DFT results

Formula & Symmetry & Case & lab value & Functional & Remark & Result \\
\hline
Mn₂FeSi & F4̄3m & - & - & DFT-r2SCAN & - & bulk modulus 136 GPa \\
Sc₂OCl & P3̄m1 & - & - & r2SCAN+rVV10 & - & formation energy -2.5 eV/atom \\
PbLuAgF₆ & P6̄ & - & - & DFT-HSE06 & - & magnetic moment 0.0 μB/atom \\
orthorhombic LuFeO₃ & Pnma & double counting: following, kelvin: 600 & LuFeO3 (Pnma): optical gap = 2.06 eV (taking the gap as direct, at an unstated temperature, from a Tauc plot of absorbance, on a powder) & PBEsol+DMFT at 600 K, paramagnetic & - & paramagnet's gap by DMFT 3.3 eV; paramagnet's largest lasting local moment along one axis by DMFT 4.7 μB; largest instantaneous local moment along one axis by DMFT 4.69 μB \\
K₂CuScBr₆ & P2₁/c & no spin & - & r2SCAN+rVV10 & - & formation energy -1.6 eV/atom \\
SbSI & P21/m & - & - & r2SCAN+D4 & - & magnetic moment 0.0 μB/atom \\
TiNi₄Si & Pmn2₁ & - & - & DFT-r2SCAN & - & formation energy -0.5 eV/atom \\
Pb₃AlF₉·H₂O & P1̄ & - & - & G₀W₀@r2SCAN (with r2SCAN's spin-orbit coupling added) & - & calculated least direct gap by G0W0 with spin-orbit coupling 7.39 eV; calculated excess of the least direct gap over the band gap by G0W0 with spin-orbit coupling 0.01 eV \\
MgInGaTe₄ & R3m & - & - & DFT-HSE06 & - & calculated band gap 0.6 eV \\
MnV₂O₇ & C2 & temperature: 800 & - & PET-OMat & - & mean linear thermal expansion from 300 K to 800 K in dynamics under a universal potential 7.2 10⁻⁶/K; largest less least expansion among the cell's axes, from 300 K to 800 K, in dynamics under a universal potential 6.0 10⁻⁶/K \\
MnO & Pmmn & transition: Néel & - & r2SCAN+U fit to orders, mean field & - & mean-field Néel temperature by the fit to orders 404 K \\
KLi2WO3F3 & Immm & - & - & r2SCAN+rVV10 & - & volume 12 Å³/atom \\
Cs3As5O9 & P31m & - & - & DFT-PBE & - & magnetic moment 0.0 μB/atom \\
LiPtCrO₄ & Imma & - & - & DFT-r2SCAN & - & density 7.02 g/cm³; energy above competing phases 2 meV/atom; cohesive energy 4.85 eV/atom \\
VO₂F & Cc & - & - & r2SCAN+U & - & magnetic moment 0.0 μB/atom \\
CaMg3Zn2P4 & P-3m1 & - & - & DFT-r2SCAN & - & density 3.16 g/cm³; energy above competing phases 38 meV/atom; cohesive energy 3.17 eV/atom \\
LiBa₂AsTe & P6₃/mmc & - & - & r2SCAN+rVV10 & - & density 4.82 g/cm³; energy above competing phases 22 meV/atom; cohesive energy 3.86 eV/atom \\
CuFe₂VS₄ & Fmm2 & - & - & r2SCAN+rVV10 & - & density 3.93 g/cm³; cohesive energy 4.57 eV/atom \\
K₃VO₄ & P1̄ & - & - & an optimally tuned hybrid & - & calculated band gap 7.3 eV \\
Sb₂S₃ & Cm & - & - & a learned potential, harmonic, on a structure that the potential relaxed and DFT didn't & - & lowest optical phonon at Γ (negative if imaginary) by a learned potential 7 cm⁻¹; highest phonon at Γ without the LO shift by a learned potential 363 cm⁻¹; lowest phonon among the waves that double the cell (negative if imaginary) by a learned potential -11 cm⁻¹; most imaginary phonon (negative, or 0 if there is none) by a learned potential -11 cm⁻¹; top of the phonon spectrum by a learned potential 366 cm⁻¹ \\
TbAsO4 & I41/amd & - & - & DFT-PBE & 4f levels left out & calculated least direct gap 3.82 eV \\
trigonal Se & P3221 & - & - & DFT-PBE & - & magnetic moment 0.0 μB/atom \\
Sr₂NiReO₆ & I4/m & - & - & DFT-r2SCAN & the magnetic order is undecided & magnetic moment 0.3 μB/atom \\
Cs₃GdI₆ & P3̄1c & - & - & DFT-PBE & - & density 3.47 g/cm³; energy above competing phases 14 meV/atom; cohesive energy 2.92 eV/atom \\
LuCo₅ & P6/mmm & - & - & DFT-r2SCAN & - & volume 13 Å³/atom \\
Cu3MnSe4 & P-43m & - & - & r2SCAN+rVV10 & - & magnetic moment 0.2 μB/atom \\
WICl & P1 & no spin & - & r2SCAN+rVV10 & - & volume 27 Å³/atom \\
NaCrF₃ perovskite & P1̄ & - & - & r2SCAN+U & the magnetic order is undecided & magnetic moment 0.8 μB/atom \\
Np₂Rh₂In & P4/mbm & - & - & DFT-r2SCAN & - & formation energy -0.7 eV/atom \\
Tl8Co3Cl14 & Ima2 & - & - & r2SCAN+U+rVV10 & - & volume 29 Å³/atom \\
Rb₂AlS₂I & Ama2 & - & - & HSEsol & - & formation energy -1.5 eV/atom \\
Pb₃SnSb₂Te₄ & R3̄m & - & - & r2SCAN+rVV10 & - & magnetic moment 0.0 μB/atom \\